Computed values

PBEsol gives Y2SnC [P63/mmc] (-1.2% uniaxial strain along [11-20]) a volume of 21.7 Å3/atom.
DD-PBE0 gives In2O2ClBr [Pmm2, orthorhombic] a calculated energy gap of 4.26 eV.
MS-B86bl gives NaCdF3 [Pm-3m] a median optical excitation energy of 11.13 eV.
r2SCAN predicts that SrO2 [Pnma, orthorhombic] ((010) biaxial strain, ε = +1.5%) has a volume of 17.9 Å3/atom. Experimentally, unstrained SrO2 (I4/mmm) has a volume of 13.76 Å³/atom (diffraction).
GW (G0W0@r2SCAN) predicts that ZnIn2GeO6 [R3] (-2.4% uniaxial strain along [0001], other dimensions held) has a calculated smallest direct gap of 3.641 eV.
GFN1-xTB (tight binding) predicts that NbZrSe4 [P2/m, monoclinic] (remark: doubtful: it relaxed to a cell whose proportions differ from the given one's by over 8%) has a volume of 20.7 Å3/atom.
MACE-MPA-0 (machine-learned potential) predicts that Sn2CuNiPd4 [Pmmm, orthorhombic] (sheared by +3% between the [010] and [001] axes) has an E(ε) − E(0) of 2.629 meV atom⁻¹ and a shear stress of 1.800 GPa.
HSE06 gives PbAu4 [I4/m, tetragonal] (remark: doubtful: it relaxed to a cell whose proportions differ from the given one's by over 8%) a formation energy of 0.01 eV atom⁻¹.
HSE06 predicts that Cu2SrBa3O6 [C2, monoclinic] has a calculated energy gap of 0.48 eV.
PBEsol predicts that SnBa4 [I4/m, tetragonal] has a lowest ω_opt(Γ) (< 0 if imaginary) of 48.39 cm⁻¹.
PBEsol predicts that CuSnPbSe3 [P21/m, monoclinic] has a near-Fermi-level density of states (DOS, window half-width ≈ 0.4 eV) of 0.369 states/eV per atom.
PBEsol+DMFT predicts that ZnCoRhTa [F-43m, cubic] ((110) biaxial strain, ε = +2.4%) has a largest long-lived d-shell local moment in the paramagnetic state of 0.441 μB, a maximum short-time (τ = 0) d-shell moment of 1.465 μB and a quasiparticle mass renormalization of 1.498.
PET-OMat-S (machine-learned potential) gives TiTa3C2Ge2 [P3m1, trigonal] a formation energy of -0.62 eV atom⁻¹.
r2SCAN gives AgTa5 [C2/m, monoclinic] a volume of 17.9 Å3/atom.
HSE06 predicts that PbMnSb2O8 [Cmmm, orthorhombic] has a near-Fermi-level density of states (DOS, window half-width ≈ 0.4 eV) of 0.055 states/eV per atom, a spin polarization ratio near the Fermi energy of -36.18 % and a max. atomic spin moment ms of 3.465 μB.
LAK predicts that PbMn2N3 [Cmcm] has a near-Fermi-level density of states (DOS, window half-width ≈ 0.4 eV) of 0.530 states/eV per atom.
PBEsol gives FeLiO2 [I41/amd, tetragonal] (uudd state) a net magnetic moment μ of 0.00 Bohr magnetons per atom.
optB88-vdW predicts that CuCoPtSc [Pmmm, orthorhombic] has a near-Fermi-level density of states (DOS, window half-width ≈ 0.2 eV) of 0.921 states/eV per atom, an avg. Fermi velocity vF of 2.229 10⁵ m/s, a spin polarization ratio near the Fermi energy of -71.38 % and a max. atomic spin moment ms of 0.651 μB.
GAM gives LiGeBiS3 [P3m1, trigonal] a direction-averaged hole mass mh (harmonic mean) of 1.244 m0, a c11 of 60.19 GPa, a c12 of 43.86 GPa, a c13 of 12.56 GPa and a c33 of 31.46 GPa.
r2SCAN gives SiPb [I-4m2, tetragonal] a formation energy of 0.61 eV atom⁻¹.
PBEsol predicts that CoRu8 [I4/mmm, tetragonal] (using the Fe8Co cell parameters) has a net magnetic moment μ of 0.04 Bohr magnetons per atom.
r2SCAN predicts that Hg2MgF6 [P-31m, trigonal] has a direction-averaged hole mass mh (harmonic mean) of 1.792 m0.
SCAN predicts that Ga2Al2BSb5 [R3m] has a near-Fermi-level density of states (DOS, window half-width ≈ 0.2 eV) of 0.031 states/eV per atom.
MS2 gives HfTaWN3 [P3m1] a calculated energy gap of 0.00 eV.